Simulation summary

Hf3ScGe4Sb4 [P-1] | PET-OMat-S (machine-learned potential) | transverse wave speed c_T in a polycrystalline solid: 2.451 km/s | Debye temperature from elastic constants: 292.7 K
rutile SnO2 [P42/mnm] | r²SCAN | V/N: 12.1 Å³/atom; vs expt.: volume 11.91 Å³/atom (diffraction)
SbAl4PAs4 [Imm2, orthorhombic] | r²SCAN-L | mean density of states in a window of roughly ±0.2 eV centred on E_F: 0.214 states/eV per atom
Ti2Ca3O7 [I4/mmm, tetragonal] | G0W0+BSE | binding energy E_b of the lowest-energy direct exciton: 0.431 eV | optical gap (lowest bright exciton): 3.662 eV | refractive index at 589 nm including excitonic effects: 2.248; vs expt.: Ti2Ca3O7 (Cmc21): refractive index 2.22 (at 589 nm, in the basal plane)
TlSiTe3 [C2/m, monoclinic] | r²SCAN+D3(BJ) | V/N: 32.3 Å³/atom
C10H8BrP3O2 [P2_1/m, monoclinic] | r²SCAN+D3(BJ) | m_h* (harmonic average over directions): 3.938 m₀
Al6Se5S [P3m1, trigonal], +3% biaxial (0001) strain at constant perpendicular cell length | r²SCAN+D3(BJ) | m_h* (harmonic average over directions): 0.567 m₀ | E(ε) − E(0): 16.82 meV per atom | ⟨σ_∥⟩ (tension positive): 3.526 GPa
moganite (SiO2), +1.5% uniaxial deformation along [100] | BKS (force field) (remark: doubtful) | E(ε) − E(0): 0.986 meV per atom | uniaxial stress (tension positive): 1.746 GPa
pyrochlore-type Zr2La2O7, +2.4% biaxial (111) strain at constant perpendicular cell length | r²SCAN+SOC (remark: doubtful) | m_h* (harmonic average over directions): 0.843 m₀
Ni2Pt2CoFe3 [Pmmm, orthorhombic] | optPBE-vdW (remark: doubtful: it includes the strain energy of another functional's geometry) | E_form: -0.12 eV per atom
Pd4RuSc5 [P4/mmm, tetragonal] | HISS | calculated band gap: 0.00 eV
dry ice (CO2), under 1.5 GPa | r²SCAN+D3(BJ) (remark: doubtful) | m_h* (harmonic average over directions): 3.811 m₀